Computed values

Task: estimate the LDA (VWN) result for intermetallic Ru<sub>7</sub>Pt (Im-3m, no. 229).
Answer: magnetic moment per atom 0.00 Bohr magnetons per atom

Q: What does PBE give for SiGe (Cm) (+1.6% biaxial strain in the (001) plane)?
A: The calculated energy gap is 0.32 eV.
Experiment gives Si0.5Ge0.5 (alloy, amorphous) an optical gap of 1.45 eV (film, hydrogenated a-Si,Ge:H, about 50 at.% Ge, glow discharge, Tauc plot).

Task: estimate the PBEsol result for cubic AlLaO3 (Pm-3m).
Answer: electron effective mass 0.52 m₀

Task: estimate the MACE-MPA-0 (machine-learned potential) result for TaWCrN3 (P3m1).
Answer: formation energy from the elements -0.55 eV per atom

Task: estimate the PET-MAD-S 1.6 (machine-learned potential) result for SrPd<sub>2</sub>AsBi (I4mm, no. 107) (remark: without LO-TO splitting).
Answer: ω<sub>max</sub>(Γ) 184 cm^-1

Task: estimate the MACE-MPA-0 (machine-learned potential) result for aluminum titanium niobium oxide (AlTiNbO<sub>6</sub>) (P4<sub>2</sub>nm, no. 102) (under uniaxial strain of +2% in the [110] direction).
Answer: strain energy E<sub>s</sub> 4.454 meV atom⁻¹ and σ<sub>uniaxial</sub> (tensile > 0) 6.577 GPa

Task: estimate the PBEsol result for Cs2PdI6 (I4/mmm) (+0.5% biaxial strain in the (001) plane).
Answer: volume 39.5 A^3/atom

Task: estimate the PBE result for barium gallium hafnium oxide (BaGa<sub>2</sub>HfO<sub>6</sub>) (I-42m, no. 121).
Answer: electron effective mass 0.41 m₀

Task: estimate the PBEsol result for manganese sulfide (Cmc2<sub>1</sub>, no. 36) (remark: doubtful).
Answer: electron effective mass 1.19 m₀

Task: estimate the LDA result for rhombohedral Bi2Se3 (R-3m).
Answer: volume 27.0 A^3/atom
As measured, Bi2Se3 (R-3m) has a volume of 28.38 Å³/atom (diffraction).

Q: What does PBEsol give for Mg<sub>3</sub>SeTe<sub>2</sub> (Imm2, no. 44) (uniaxially strained by +3% along [100], zero transverse strain)?
A: The ε<sub>s</sub> is 8.1.

Task: estimate the PBE result for tin tungsten oxide (SnWO<sub>5</sub>) (Pm, no. 6) (under uniaxial strain of -2.4% in the [001] direction).
Answer: strain energy E<sub>s</sub> 2.603 meV atom⁻¹ and σ<sub>uniaxial</sub> (tensile > 0) -2.229 GPa

Q: What does PBEsol give for Mg<sub>3</sub>SbBi (P3m1, no. 156) ((0001) in-plane biaxial strain of +1.6%)?
A: The a is 4.677 Å, the lattice parameter c is 7.184 Å, the calculated density is 4.925 g/cc, the mean nearest-neighbour (NN) spacing is 2.940 Å, the shortest Bi–neighbor distance in the first coordination shell is 2.912 Å and the largest Bi–ligand distance in the first coordination shell is 3.146 Å.

Q: What does PET-OMat-S (machine-learned potential) give for Pb<sub>2</sub>Sn<sub>2</sub>Se<sub>3</sub>S (I4/mmm, no. 139)?
A: The formation energy from the elements is -0.49 eV per atom.

Q: What does r²SCAN+rVV10 give for copper cobalt germanide (CuCo<sub>2</sub>Ge<sub>2</sub>) (Pmma, no. 51)?
A: The magnetic moment per atom is 0.18 Bohr magnetons per atom.

Q: What does PBEsol give for PZT 50/50 (P4mm, no. 99)?
A: The calculated density is 7.966 g/cc, the mean nearest-neighbour (NN) spacing is 2.035 Å, the a is 5.629 Å, the lattice parameter c is 4.272 Å and the minimum nearest-neighbour distance for Pb is 2.518 Å.

Task: estimate the RPBE+U result for titanium orthosilicate (Cmmm, no. 65) (remark: without LO-TO splitting).
Answer: ω<sub>max</sub>(Γ) 811 cm^-1

Task: estimate the PBE result for a sheet of zirconium ditelluride (uniaxial ε = +0.5% along the shortest lattice translation).
Answer: mean density of states in a window of roughly ±0.2 eV centred on E<sub>F</sub> 0.295 states/eV per atom, strain energy E<sub>s</sub> 0.028 meV atom⁻¹ and in-plane uniaxial stress (+ tensile, − compressive) 0.159 N/m

Q: What does PET-OMAD-S (machine-learned potential) give for GaAlAsSb (R3m) (remark: without LO-TO splitting)?
A: The ω<sub>max</sub>(Γ) is 350 cm^-1.

Task: estimate the PBEsol result for anatase-type tin dioxide (I4<sub>1</sub>/amd, no. 141) (remark: doubtful).
Answer: harmonic mean of the directional hole effective masses 3.865 m₀

Q: What does SevenNet-l3i5 (machine-learned potential) give for BaSrZr2O6 (Amm2) (+4.5% biaxial strain in the (001) plane, other dimensions held)?
A: The strain energy E<sub>s</sub> is 60.23 meV atom⁻¹ and the average in-plane stress (σ<sub>xx</sub> + σ<sub>yy</sub>)/2 (tensile > 0) is 12.79 GPa.

Task: estimate the MACE-MPA-0+D3(BJ) (machine-learned potential) result for rubidium sodium lithium chloride (RbNaLi<sub>2</sub>Cl<sub>6</sub>) (Pmm2, no. 25) (1.5 GPa).
Answer: volume 22.1 A^3/atom

Task: estimate the PBE result for cobalt zirconium silicide (Co<sub>2</sub>ZrSi<sub>6</sub>) (P-3m1, no. 164) (+2% biaxial strain parallel to (11-20), zero out-of-plane strain).
Answer: mean density of states in a window of roughly ±0.2 eV centred on E<sub>F</sub> 0.314 states/eV per atom, strain energy E<sub>s</sub> 12.34 meV atom⁻¹ and average in-plane stress (σ<sub>xx</sub> + σ<sub>yy</sub>)/2 (tensile > 0) 6.493 GPa

Q: What does LDA give for ScGaAlN3 (I4mm) (-1% biaxial strain in the (001) plane)?
A: The volume is 9.4 A^3/atom.